PrAl2Si2 (P-3m1): calculated and measured properties

Lattice constant c
- calculated, PBEsol: 6.769 Å
- measured: 6.842 Å (X-ray powder diffraction)

Lattice constant a
- calculated, PBEsol: 4.163 Å
- measured: 4.21 Å (X-ray powder diffraction)